DFT results

PBEsol run on manganese tetraboride in Immm finished: density of states within about 0.2 eV of the Fermi level = 0.156 states/eV per atom, spin polarisation near the Fermi level = -14.58 %, largest spin moment on one atom = 0.563 μB
PBEsol run on Sc4IrCo in P4/mmm (remark: doubtful) finished: density of states within about 0.2 eV of the Fermi level = 0.857 states/eV per atom
mBEEF run on TiInCl6 in R-3 finished: density of states within about 0.2 eV of the Fermi level = 0.324 states/eV per atom
HSE06 run on YRu2BP in Cmcm finished: density of states within about 0.2 eV of the Fermi level = 0.340 states/eV per atom
OFR2 run on Zr3Ir2RhAl3 in P-62m finished: density of states within about 0.2 eV of the Fermi level = 0.523 states/eV per atom
optB86b-vdW run on Ag2CuSbTe4 in I-4 finished: density of states within about 0.2 eV of the Fermi level = 0.236 states/eV per atom
optB86b-vdW+SOC run on BaCo2Si in P63/mmc finished: density of states within about 0.2 eV of the Fermi level = 1.283 states/eV per atom, largest spin moment on one atom = 0.775 μB, largest orbital moment on one atom, in size = 0.031 μB
PBEsol run on Fr3RbK2Bi2 in P3m1 finished: density of states within about 0.2 eV of the Fermi level = 0.694 states/eV per atom
BEEF-vdW run on Ti4NiGaN2 in P-6m2 finished: density of states within about 0.2 eV of the Fermi level = 0.762 states/eV per atom
rev-vdW-DF2 run on MoSnSe4 in Imm2 finished: density of states within about 0.2 eV of the Fermi level = 0.447 states/eV per atom, spin polarisation near the Fermi level = 9.91 %, largest spin moment on one atom = 0.894 μB
r2SCAN+rVV10 run on Pd5GaP in P4/mmm finished: density of states within about 0.2 eV of the Fermi level = 0.125 states/eV per atom
TASK run on Nb2RuMo in P4/mmm finished: density of states within about 0.2 eV of the Fermi level = 0.400 states/eV per atom, mean Fermi velocity = 4.408 10⁵ m/s
PBEsol run on W4Mo3 in I4/mmm, +1% uniaxial strain along [110] (remark: doubtful) finished: density of states within about 0.2 eV of the Fermi level = 0.490 states/eV per atom
PBEsol+SOC run on Co4N in Pm-3m, +0.75% biaxial strain in the (001) plane finished: density of states within about 0.2 eV of the Fermi level = 1.364 states/eV per atom, largest spin moment on one atom = 1.908 μB, largest orbital moment on one atom, in size = 0.149 μB [observed: Co4N (Pm-3m): ordered moment 1.43 μB (film, for Co, 300 K, XMCD)]
r2SCAN-L run on SbBSe in R-3m, +4.5% isotropic strain within the (0001) plane finished: density of states within about 0.2 eV of the Fermi level = 0.156 states/eV per atom
r2SCAN run on RuYF6 in R-3m finished: density of states within about 0.2 eV of the Fermi level = 0.684 states/eV per atom, spin polarisation near the Fermi level = -100 %
PBEsol run on Ti2V4Pd3 in Fmm2, sheared by +1.5% between the [010] and [001] axes finished: density of states within about 0.2 eV of the Fermi level = 1.327 states/eV per atom, energy relative to the unstrained cell = 0.863 meV/atom, shear stress = 1.275 GPa
r2SCAN+D3(BJ) run on TiPt2Se4Te2 in Cm finished: density of states within about 0.2 eV of the Fermi level = 0.206 states/eV per atom
PBEsol run on Ag3Ni3Al in R3m, keeping the Ag3Cu3Al lattice finished: density of states within about 0.2 eV of the Fermi level = 0.722 states/eV per atom, spin polarisation near the Fermi level = -15.92 %, largest spin moment on one atom = 0.290 μB
HSE06+D3(BJ) run on TiSn2S2Te2Se2 in C2/m, -3% biaxial strain in the (100) plane, other dimensions held finished: density of states within about 0.2 eV of the Fermi level = 0.166 states/eV per atom
r2SCAN run on Zr3O in P6322, +1% isotropic strain within the (0001) plane finished: density of states within about 0.2 eV of the Fermi level = 0.631 states/eV per atom, energy relative to the unstrained cell = 2.828 meV/atom, mean in-plane stress, positive in tension = 2.572 GPa
PBEsol run on Hf6Si2BC in C2/m finished: density of states within about 0.2 eV of the Fermi level = 0.547 states/eV per atom
mBEEF run on Pt2CuGa in P4/mmm finished: density of states within about 0.2 eV of the Fermi level = 0.192 states/eV per atom
r2SCAN run on Nb4Ta3Mo2 in P-3m1, at 6 GPa (remark: doubtful) finished: density of states within about 0.2 eV of the Fermi level = 0.938 states/eV per atom